According to hybrid DFT (HSE06), SiO2 [P1] has an a of 4.925 Å, a cell parameter along the b axis of 7.094 Å, a unit-cell parameter c of 7.097 Å, a density of 1.941 g/cm³, a mean nearest-neighbour (NN) spacing of 1.611 Å and a shortest center-to-vertex distance in the Si coordination polyhedron of 1.600 Å. As measured, it has a density of 2.281 g/cm³ (α-tridymite, triclinic (pseudo-orthorhombic)).
According to HSE06+D3, C4H12Ag2N4O8Pt [P21/c] (at 1.5 GPa) has an a of 3.464 Å, a cell parameter along the b axis of 8.961 Å, a unit-cell parameter c of 19.91 Å, a density of 3.576 g/cm³, a mean nearest-neighbour (NN) spacing of 1.206 Å and a shortest center-to-vertex distance in the H coordination polyhedron of 1.010 Å.
According to DFT (PBEsol), Fe₂P₂O₇ [P2₁/c] has an a of 7.087 Å, a cell parameter along the b axis of 8.222 Å, a unit-cell parameter c of 9.265 Å, a density of 3.878 g/cm³, a mean nearest-neighbour (NN) spacing of 1.623 Å and a conventional unit-cell parameter β of 115.0 degrees.
According to DFT (r2SCAN), Al₄ZnMgO₈ [Amm2] has an a of 9.422 Å, a cell parameter along the b axis of 2.775 Å, a unit-cell parameter c of 9.173 Å, a density of 4.509 g/cm³ and a mean nearest-neighbour (NN) spacing of 1.901 Å.
According to r²SCAN+D3(BJ), WTiS₃Se [R3m] has an a of 3.279 Å, a unit-cell parameter c of 36.81 Å, a density of 5.914 g/cm³ and a mean nearest-neighbour (NN) spacing of 2.436 Å.
According to DFT (r2SCAN), AlRu₃Ni₄ [Pmmm] (-0.75% (001) biaxial strain) has an a of 3.610 Å, a cell parameter along the b axis of 3.611 Å, a unit-cell parameter c of 7.326 Å, a density of 9.822 g/cm³, a mean nearest-neighbour (NN) spacing of 2.553 Å and a shortest center-to-vertex distance in the Al coordination polyhedron of 2.553 Å.
At the DFT (r2SCAN) level, PtLa₄Se₃ [Cmmm] (ε_[010] = -0.5%, uniaxial) shows an a of 8.727 Å, a cell parameter along the b axis of 12.35 Å, a unit-cell parameter c of 4.240 Å, a density of 7.179 g/cm³, a mean nearest-neighbour (NN) spacing of 3.007 Å and a shortest center-to-vertex distance in the Se coordination polyhedron of 3.042 Å.
At the DFT (r2SCAN) level, ZrHf₅C₂P₂ [Amm2] shows an a of 8.596 Å, a cell parameter along the b axis of 3.419 Å, a unit-cell parameter c of 10.88 Å, a density of 11.11 g/cm³, a mean nearest-neighbour (NN) spacing of 2.344 Å and a shortest center-to-vertex distance in the C coordination polyhedron of 2.240 Å.
At the DFT (PBEsol) level, CaFeTeO6 [P312] (spins parallel) shows an a of 5.027 Å, a unit-cell parameter c of 5.046 Å, a density of 4.803 g/cm³ and a mean nearest-neighbour (NN) spacing of 1.939 Å.
According to DFT (r2SCAN), Al₆Ga₂Mn [P6̄2m] (ε_[0001] = -1%, uniaxial) has an a of 7.128 Å, a unit-cell parameter c of 3.128 Å, a density of 4.299 g/cm³, a mean nearest-neighbour (NN) spacing of 2.530 Å, a shortest center-to-vertex distance in the Ga coordination polyhedron of 2.667 Å and a longest center-to-vertex distance in the Ga coordination polyhedron of 2.771 Å.
According to DFT (r2SCAN), Ni₄Pt [Immm] has an a of 2.599 Å, a cell parameter along the b axis of 3.507 Å, a unit-cell parameter c of 12.79 Å, a density of 12.25 g/cm³ and a mean nearest-neighbour (NN) spacing of 2.448 Å.
At the DFT (r2SCAN) level, Ta₅B₆ [Cmmm] shows an a of 3.146 Å, a cell parameter along the b axis of 22.67 Å, a unit-cell parameter c of 3.291 Å, a density of 13.72 g/cm³ and a mean nearest-neighbour (NN) spacing of 2.094 Å. When it is measured, a = 3.139, b = 22.602, c = 3.289 Å (diffraction, on the paper's own axes).
At the hybrid DFT (HSE06) level, HgCd₂Mg₃Te₆ [Cm] (ε_[100] = +1.5%, uniaxial) shows an a of 17.29 Å, a cell parameter along the b axis of 4.593 Å, a unit-cell parameter c of 10.89 Å, a density of 5.041 g/cm³, a mean nearest-neighbour (NN) spacing of 2.812 Å and a shortest center-to-vertex distance in the Te coordination polyhedron of 2.794 Å.
According to hybrid DFT (HSE06), Zn₂CaCs₂S₄ [C2/m] (ε_[010] = +2%, uniaxial) has an a of 15.53 Å, a cell parameter along the b axis of 4.143 Å, a unit-cell parameter c of 8.058 Å, a density of 3.815 g/cm³, a mean nearest-neighbour (NN) spacing of 2.655 Å and a shortest center-to-vertex distance in the Zn coordination polyhedron of 2.284 Å.
At the DFT (PBEsol) level, Co₄PdPt₃ [P4mm] (ferromagnetic order) shows an a of 2.660 Å, a unit-cell parameter c of 14.50 Å, a density of 15.02 g/cm³ and a mean nearest-neighbour (NN) spacing of 2.552 Å.
At the DFT (r2SCAN) level, BaSrGa6AlIn [Imm2] (+2% biaxial strain in the (010) plane) shows an a of 6.588 Å, a cell parameter along the b axis of 6.365 Å, a unit-cell parameter c of 22.38 Å, a density of 5.556 g/cm³, a mean nearest-neighbour (NN) spacing of 2.822 Å and a shortest center-to-vertex distance in the In coordination polyhedron of 2.720 Å.
According to DFT (r2SCAN), Mn₂N [Pnnm] (-1% (001) biaxial strain) has an a of 4.337 Å, a cell parameter along the b axis of 4.874 Å, a unit-cell parameter c of 2.801 Å, a density of 6.949 g/cm³, a mean nearest-neighbour (NN) spacing of 1.953 Å and a shortest center-to-vertex distance in the N coordination polyhedron of 1.953 Å. Experiment gives unstrained Mn2N (phase not stated) a density of 6.572 g/cm³ (X-ray density).
According to hybrid DFT (HSE06), ilmenite-type MgGeO₃ has an a of 4.936 Å, a unit-cell parameter c of 13.74 Å, a density of 4.981 g/cm³, a mean nearest-neighbour (NN) spacing of 1.891 Å, a shortest center-to-vertex distance in the O coordination polyhedron of 1.859 Å and a longest center-to-vertex distance in the O coordination polyhedron of 2.177 Å. Experiment gives MgGeO3 (R-3) a = 4.938, c = 13.743 Å (diffraction) and a density of 4.97 g/cm³ (ilmenite).
According to DFT (r2SCAN), Sn₂Li₂YCa [P3̄m1] has an a of 4.768 Å, a unit-cell parameter c of 7.433 Å, a density of 4.315 g/cm³ and a mean nearest-neighbour (NN) spacing of 2.943 Å.
At the r²SCAN+D3(BJ) level, IrSBr [Pmmn] shows an a of 3.588 Å, a cell parameter along the b axis of 4.600 Å, a unit-cell parameter c of 7.990 Å, a density of 7.659 g/cm³ and a mean nearest-neighbour (NN) spacing of 2.404 Å.
According to DFT (r2SCAN), NbZrCAs [P3̄m1] has an a of 3.407 Å, a unit-cell parameter c of 24.41 Å, a density of 7.336 g/cm³, a mean nearest-neighbour (NN) spacing of 2.400 Å, a shortest center-to-vertex distance in the Nb coordination polyhedron of 2.260 Å and a longest center-to-vertex distance in the Nb coordination polyhedron of 2.278 Å.
According to DFT (r2SCAN), Sn₂AuNi₂ [P3m1] has an a of 4.290 Å, a unit-cell parameter c of 5.315 Å, a density of 10.81 g/cm³ and a mean nearest-neighbour (NN) spacing of 2.581 Å.
At the DFT (r2SCAN) level, Fr3RbAu4 [Pmmm] shows an a of 4.290 Å, a cell parameter along the b axis of 6.072 Å, a unit-cell parameter c of 12.11 Å, a density of 8.123 g/cm³ and a mean nearest-neighbour (NN) spacing of 3.660 Å.
According to r²SCAN+D3(BJ), C₁₆H₄Cl₄N₄ [P1̄] (+0.5% (001) biaxial strain) has an a of 5.782 Å, a cell parameter along the b axis of 6.156 Å, a unit-cell parameter c of 10.31 Å, a density of 1.865 g/cm³, a mean nearest-neighbour (NN) spacing of 1.318 Å and a shortest center-to-vertex distance in the N coordination polyhedron of 1.293 Å.
At the DFT (r2SCAN) level, Ti₂LaNaO₆ [P4/mmm] shows an a of 3.866 Å, a unit-cell parameter c of 7.827 Å, a density of 5.019 g/cm³, a mean nearest-neighbour (NN) spacing of 2.084 Å, a shortest center-to-vertex distance in the Na coordination polyhedron of 2.734 Å and a longest center-to-vertex distance in the Na coordination polyhedron of 2.842 Å.
At the hybrid DFT (HSE06) level, Cd₃BeMg₂Te₆ [P3m1] (-0.5% (0001) biaxial strain) shows an a of 4.481 Å, a unit-cell parameter c of 22.37 Å, a density of 4.954 g/cm³, a mean nearest-neighbour (NN) spacing of 2.720 Å, a shortest center-to-vertex distance in the Mg coordination polyhedron of 2.768 Å and a longest center-to-vertex distance in the Mg coordination polyhedron of 2.799 Å.
According to hybrid DFT (HSE06), BiScO₄ [Cmmm] has an a of 6.709 Å, a cell parameter along the b axis of 6.979 Å, a unit-cell parameter c of 3.264 Å, a density of 6.910 g/cm³, a mean nearest-neighbour (NN) spacing of 2.076 Å and a shortest center-to-vertex distance in the O coordination polyhedron of 2.043 Å.
According to DFT (r2SCAN), Ag3Au3O4 [R-3m] has an a of 6.566 Å, a unit-cell parameter c of 13.32 Å, a density of 9.798 g/cm³, a mean nearest-neighbour (NN) spacing of 2.024 Å, a shortest center-to-vertex distance in the Ag coordination polyhedron of 2.027 Å and a longest center-to-vertex distance in the Ag coordination polyhedron of 2.027 Å.
At the DFT (r2SCAN) level, Mo₃Se₂S₂ [C2/m] shows an a of 13.51 Å, a cell parameter along the b axis of 3.276 Å, a unit-cell parameter c of 6.224 Å, a density of 6.846 g/cm³, a mean nearest-neighbour (NN) spacing of 2.425 Å and a conventional unit-cell parameter β of 116.2 degrees.
According to DFT (r2SCAN), Cr₃C₂ [Pnma] has an a of 5.439 Å, a cell parameter along the b axis of 2.787 Å, a unit-cell parameter c of 11.38 Å, a density of 6.929 g/cm³, a mean nearest-neighbour (NN) spacing of 2.002 Å and a shortest center-to-vertex distance in the Cr coordination polyhedron of 1.986 Å. When Cr3C2 (Pnma) is measured, a = 5.54, b = 2.833, c = 11.494 Å (diffraction, on the paper's own axes) and the density is 6.68 g/cm³ (orthorhombic, X-ray density).
According to DFT (PBEsol), Zn₄N [Pm3̄m] has an a of 4.102 Å, a density of 6.628 g/cm³ and a mean nearest-neighbour (NN) spacing of 2.221 Å.
According to DFT (PBEsol), K3ErV2O8 [P-3m1] has an a of 5.877 Å, a unit-cell parameter c of 7.501 Å, a density of 3.807 g/cm³ and a mean nearest-neighbour (NN) spacing of 1.948 Å. As measured, K3ErV2O8 (P-3m1) has a = 5.88, c = 7.604 Å (293 K, diffraction).